crystal, symmetry, system, functional, theoretical min. direct gap [eV], measured
orthorhombic BiSeI, Pnma, -, PBE+D3(BJ), 1.500, "BiSeI (Pnma): smallest direct gap 1.39 eV (film, room-temperature photoluminescence peak)"
trigonal Cd2SeTe, P3m1, in the Hg2SeTe lattice, PBE0, 1.446, -
cubic TaYBa2O6, Fm-3m, -, GW (G0W0@PBE), 4.894, "band gap 4.6 eV (powder, diffuse reflectance)"
ScBiO2Te, I4mm, -2% biaxial strain in the (110) plane, GW (G0W0@PBE), 2.392, -
Ga7N2P3As2, Imm2, -, rSCAN, 0.232, -
orthorhombic AlB2N3, Cmc2_1, -, PBE+D3(BJ), 4.387, -
trigonal Al4PAs2Sb, P3m1, in the Ga4PAs2Sb lattice, PBEsol, 0.517, -
Bi2SSeTe, -, 2D sheet, HSE06, 1.926, -
ZnTe, -, "+2% equibiaxial strain in (111), other strain components zero", GW (G0W0@PBE), 1.653, "unstrained ZnTe (cubic, F-43m): band gap 2.25 eV (300 K)"
monoclinic InB2N3, Cm, -, PBEsol, 2.424, -
wurtzite SiGe, P63mc, -, PBEsol, 0.403, -
reidite (ZrSiO4), I4_1/a, -0.5% biaxial strain parallel to (001), HSE06@PBE, 6.467, -
orthorhombic SnSi2O6, C222, P = 12 GPa, HSE06, 4.693, -
CrMoO6, -, sheet, HSEsol, 2.807, -
trigonal AlSrLiF6, P312, -, GW (G0W0@PBEsol), 11.64, AlSrLiF6 (P-31c): optical gap 10.4 eV (optical absorption edge)
trigonal Ga3InTe4, P3m1, -, HSE06@PBE, 0.810, -